## zinc-blende cadmium selenide, +0.5% uniaxial deformation along [110]
PBE0 results
calculated lowest direct band-gap energy E_dir: 2.026 eV
experiment: unstrained CdSe (sphalerite, F-43m): band gap = 1.7 eV (300 K, direct)

## pyrochlore yttrium hafnate (#227), +1% uniaxial deformation along [001]
DFT-r2SCAN results
energy difference ΔE with respect to the unstrained lattice: 1.111 meV per atom
σ (uniaxial, tension positive): 2.859 GPa

## KLaTi2O6 (#225)
WC results
remark: doubtful: it includes the strain energy of another functional's geometry
ΔE relative to the Amm2 configuration: 52.29 meV per atom

## TaNb3As2N2 (Cm)
DFT-PBEsol results
formation energy from the elements: -0.79 eV per atom

## K5Sr2As3 (#139)
MACE-MPA-0 (machine-learned potential) results
Hill shear modulus: 10.59 GPa
VRH-averaged elastic modulus E: 26.59 GPa
C11: 32.38 GPa
C12: 17.18 GPa
C13: 9.11 GPa
C33: 29.31 GPa

## β-iron monoboride (#62), biaxially strained by -2.4% in the (100) plane
DFT-PBE results
atomic volume: 7.8 A^3/atom
experiment: unstrained FeB (Pnma): volume = 8.23 Å³/atom (300 K, diffraction)

## AgNbCl6, two-dimensional crystal, keeping the NaNbCl6 lattice
DFT-PBEsol results
E_vac − E_CBM: 5.30 eV

## AlInGa2O6 (#146)
DFT (LDA) results
electron band mass: 0.25 m_0

## Cd3Pb3Se2Te4 (P3m1)
DFT-PBE results
calculated Eg: 0.60 eV

## OsNi2Sn7 (Fmm2)
DFT-PBE results
formation energy from the elements: -0.03 eV per atom

## hcp Ag (P63/mmc), -2.4% biaxial strain in the (0001) plane
GFN1-xTB (tight binding) results
lowest Γ-point phonon frequency excluding acoustic modes (imaginary reported as negative): 54.79 cm⁻¹

## TaPO5 (#15), biaxially strained by -1.2% in the (100) plane
HSE06@PBE results
remark: doubtful: the k-points may have missed a band edge, or a crossing of bands
calculated Eg: 5.61 eV

## WS3 (tungsten trisulphide) (#130)
DFT-r2SCAN results
harmonic mean of the directional hole effective masses: 1.007 m_0

## SnSi5 (#156)
DFT-PBE results
C33: 164.0 GPa
C44: 47.79 GPa

## ZnHgSeTe (#156)
PET-MAD-S 1.6 (machine-learned potential) results
bulk modulus K: 47 GPa

## Na3CuO3 (#136), biaxially strained by +0.75% in the (110) plane
DFT-PBEsol results
remark: doubtful
electron band mass: 2.77 m_0

## ordered ZnS0.5Se0.5 (#156), biaxially strained by -3% in the (0001) plane
PET-OMat-S (machine-learned potential) results
energy difference ΔE with respect to the unstrained lattice: 16.79 meV per atom
average in-plane stress (tensile positive): -4.246 GPa

## MnMoS3 (#11), keeping the TiMoS3 lattice
DFT (LDA) results
electronic density of states near the Fermi level (within about 0.2 eV): 0.541 states/eV per atom
spin polarization around the Fermi energy: -12.10 %
maximum atom-resolved spin moment: 2.257 μB

## PtCu5 (#12), uniaxially strained by +1% along [001], zero transverse strain
PET-OMAD-S (machine-learned potential) results
energy difference ΔE with respect to the unstrained lattice: 0.932 meV per atom
σ (uniaxial, tension positive): 2.432 GPa

## MgZnSiGeO6 (R3), -3% biaxial strain in the (0001) plane
DFT-PBE results
lattice parameter along the a axis: 4.762 Å
c-axis length: 14.14 Å
density ρ: 5.138 g cm⁻³
average nearest-neighbor distance: 1.837 Å
shortest Ge–neighbor distance in the first coordination shell: 1.849 Å
longest Ge bond length in the first coordination shell: 1.938 Å

## PbAl2S4 (#66), biaxially strained by -1% in the (001) plane
PET-OMat-S (machine-learned potential) results
atomic volume: 23.5 A^3/atom

## AgO (silver monoxide) (#131)
DFT-PBE results
atomic volume: 15.3 A^3/atom
experiment: AgO (C2/c): volume = 13.33 Å³/atom (diffraction)

## Al3PSb2 (#44)
DFT-PBEsol results
transverse wave speed cT in a polycrystalline solid: 2.959 km/s
Debye characteristic temperature from elastic data: 331.1 K

## rutile-type zinc difluoride, -0.8% uniaxial deformation along [100]
HSE06@PBE results
calculated Eg: 6.06 eV
experiment: unstrained ZnF2 (P42/mnm): band gap = 7.0 eV